Calculated properties

At the r2SCAN+rVV10 level, monoclinic Ge₂WO₅ (space group P2₁/c, No. 14) shows a ΔEf of -1.75 eV per atom. According to r2SCAN, tetragonal Y₂Au₂Sn (space group P4₂/mnm, No. 136) has a ΔEf of -0.92 eV per atom. According to r2SCAN+rVV10, LiBi3S5 (space group C2/m) has a ΔEf of -0.64 eV per atom. At the r2SCAN level, L12 MnNi₃ shows a ΔEf of -0.20 eV per atom. At the HSE06 level, orthorhombic ScInTe₃ (space group Cmc2₁, No. 36) shows a ΔEf of -0.93 eV per atom. According to r2SCAN, tetragonal TiZnAl₂ (space group P4/mmm, No. 123) has a ΔEf of -0.42 eV per atom. In experiments on TiZnAl2 (alloy, Pm-3m), the formation enthalpy is -140 kJ/mol (300 K, direct drop calorimetry). At the HSE06 level, CaNdAlO4 (space group I4mm) shows a ΔEf of -3.27 eV per atom. At the r2SCAN level, monoclinic CuMnGaS₃ (space group Cm, No. 8) shows a ΔEf of -0.83 eV per atom. According to HSE06, Cs2Pd3Se4 (space group Fmmm) has a ΔEf of -0.92 eV per atom. According to r2SCAN+rVV10, orthorhombic Cu₅As (space group Cmmm, No. 65) has a ΔEf of 0.02 eV per atom. At the r2SCAN level, D022 NbNi₃ shows a ΔEf of -0.27 eV per atom. Experiment gives NbNi3 (δ) a formation enthalpy of -130 kJ/mol. At the r2SCAN level, Y9In3N2 (space group P-3m1) shows a ΔEf of -0.91 eV per atom. At the r2SCAN+rVV10 level, Rb2HgAsBr6 (space group Fm-3m) shows a ΔEf of -1.05 eV per atom. According to rev-vdW-DF2, trigonal Pb₂Pr₄I₃ (space group P-3m1, No. 164) has a ΔEf of -0.98 eV per atom. At the r2SCAN level, monoclinic Zr₄AsTe₅ (space group C2/m, No. 12) shows a ΔEf of -1.10 eV per atom. At the r2SCAN level, Tb2CuAl (space group P4/mmm) shows a ΔEf of -0.34 eV per atom. At the r2SCAN level, tetragonal Mn₂Ga₃ (space group P4/m, No. 83) shows a ΔEf of -0.18 eV per atom. At the r2SCAN level, Ti2Cr2C3 (space group C2/m) shows a ΔEf of -0.54 eV per atom. According to r2SCAN, tetragonal Nd₅GeSe₄ (space group I4/m, No. 87) has a ΔEf of -1.97 eV per atom. According to r2SCAN+rVV10, Rb2PtSb (space group Cmcm) has a ΔEf of -0.43 eV per atom. At the r2SCAN+rVV10 level, AgMgGaTe3 (space group Cm) shows a ΔEf of -0.51 eV per atom. According to HSE06+D3, zinc blende indium monoantimonide (space group F-43m, No. 216) has a ΔEf of -0.12 eV per atom. As measured, it has a formation enthalpy of -30.5 kJ/mol (298.15 K). At the r2SCAN level, tetragonal Mg₂Pd₇Hg₃ (space group I4/mmm, No. 139) shows a ΔEf of -0.41 eV per atom. According to vdW-DF-cx, tetragonal Ag₂WSe₄ (space group I-42m, No. 121) has a ΔEf of -0.13 eV per atom. According to r2SCAN, cubic Fe₇Si (space group Fm-3m, No. 225) has a ΔEf of -0.04 eV per atom. According to r2SCAN0, Pb2O(SO4) (space group C2/m) has a ΔEf of -1.53 eV per atom. As measured, it has a formation enthalpy of -1182 kJ/mol (lanarkite, 298 K). At the HSEsol level, chalcopyrite magnesium silicon diphosphide shows a ΔEf of -0.49 eV per atom. According to r2SCAN+rVV10, Hg3SbBr2Cl (space group Pm) has a ΔEf of -0.42 eV per atom. According to r2SCAN, orthorhombic Sr₃Ag (space group Pnma, No. 62) has a ΔEf of -0.15 eV per atom. At the LDA level, orthorhombic BaV₂O₆ (barium metavanadate) (space group C222, No. 21) shows a ΔEf of -2.88 eV per atom. Measurements on it find a formation enthalpy of -2.6279 eV/atom (298 K). According to r2SCAN, orthorhombic SiTe (silicon monotelluride) (space group Pnma, No. 62) has a ΔEf of 0.28 eV per atom. At the r2SCAN level, Cu5Si2 (space group Cmcm) shows a ΔEf of 0.04 eV per atom.